First-principles data

PET-OMat-S (machine-learned potential) predicts that ordered GaP0.6As0.4 in Cm, monoclinic (remark: without LO-TO splitting) has an ω_max(Γ) of 354 cm-1. DFT-PBEsol gives AlAgSeS in I212121, orthorhombic ((001) plane strained biaxially by -3%, remaining dimensions unchanged) (remark: without LO-TO splitting) an ω_max(Γ) of 459 cm-1. SevenNet-l3i5 (machine-learned potential) gives PtCo10Fe3 in P3m1, trigonal (remark: without LO-TO splitting) an ω_max(Γ) of 382 cm-1. DFT-PBEsol predicts that ScYLa2O6 in P3m1, trigonal (remark: without LO-TO splitting) has an ω_max(Γ) of 593 cm-1. MACE-MPA-0 (machine-learned potential) predicts that MoHfCN in P3m1, trigonal (remark: doubtful: it relaxed to a cell whose proportions differ from the given one's by over 8%; without LO-TO splitting) has an ω_max(Γ) of 562 cm-1. DFT (LDA) predicts that CuAsPCl in P3m1, trigonal (at the lattice parameters of CuSbPCl) (remark: without LO-TO splitting) has an ω_max(Γ) of 330 cm-1. DFT-r2SCAN gives SnSi2 in I-4m2, tetragonal (remark: without LO-TO splitting) an ω_max(Γ) of 444 cm-1. DFT-PBEsol predicts that Al5InAs6 in Pmm2, orthorhombic (remark: without LO-TO splitting) has an ω_max(Γ) of 374 cm-1. DFT-PBE gives VNb in Cmmm, orthorhombic (remark: without LO-TO splitting) an ω_max(Γ) of 226 cm-1. CHGNet 0.3.0 (machine-learned potential) gives ordered Cd0.5Hg0.5Te in P-4m2, tetragonal (at a pressure of 1 GPa) (remark: without LO-TO splitting) an ω_max(Γ) of 126 cm-1. DFT-PBEsol predicts that a 2D form of TaS2 (remark: without LO-TO splitting) has an ω_max(Γ) of 377 cm-1. MACE-MPA-0 (machine-learned potential) gives CdZnSn2Sb4 in I-4 (remark: without LO-TO splitting) an ω_max(Γ) of 172 cm-1. DFT-PBEsol predicts that AsTe in Fm-3m, cubic (remark: without LO-TO splitting) has an ω_max(Γ) of 152 cm-1. BLYP gives Al3ScC3 in P63/mmc, hexagonal (remark: without LO-TO splitting) an ω_max(Γ) of 760 cm-1. PET-OMat-S+D3(BJ) (machine-learned potential) predicts that wurtzite GaAs (-1.2% (0001) biaxial strain) (remark: without LO-TO splitting) has an ω_max(Γ) of 270 cm-1. In experiments on GaAs (P63mc), the highest zone-centre phonon is 267 cm⁻¹ (nanostructure, Raman scattering at room temperature). PET-OMat-S (machine-learned potential) gives Ga2Cr3Mo3 in R32, rhombohedral (remark: without LO-TO splitting) an ω_max(Γ) of 264 cm-1. DFT-PBE predicts that ordered Ge0.75Si0.25O2 in Cmmm, orthorhombic (+1% (100) biaxial strain) (remark: without LO-TO splitting) has an ω_max(Γ) of 799 cm-1. DFT (LDA) predicts that Ti2P2As3Cl3 in Cm, monoclinic (remark: without LO-TO splitting) has an ω_max(Γ) of 488 cm-1. DFT-PBE predicts that Ta2O5 in Pmmn, orthorhombic (at a pressure of 6 GPa) (remark: without LO-TO splitting) has an ω_max(Γ) of 1018 cm-1. SevenNet-0 (machine-learned potential) predicts that Al2GaBAs4 in P3m1, trigonal (remark: without LO-TO splitting) has an ω_max(Γ) of 539 cm-1. MACE-MPA-0 (machine-learned potential) predicts that PbHg3Te4 in Cm, monoclinic (remark: without LO-TO splitting) has an ω_max(Γ) of 132 cm-1. Stillinger-Weber (force field) gives zincblende CdTe in F-43m, cubic (-3% axial strain in the [111] direction) (remark: without LO-TO splitting) an ω_max(Γ) of 172 cm-1. Experiment gives unstrained CdTe (F-43m) a highest zone-centre phonon of 141 cm⁻¹ (Raman scattering). SevenNet-0 (machine-learned potential) predicts that ordered Hf0.5Ti0.5NbO4 in Pm, monoclinic (remark: without LO-TO splitting) has an ω_max(Γ) of 656 cm-1. MEAM (force field) predicts that PdNi2 in P63/mmc (remark: without LO-TO splitting) has an ω_max(Γ) of 285 cm-1.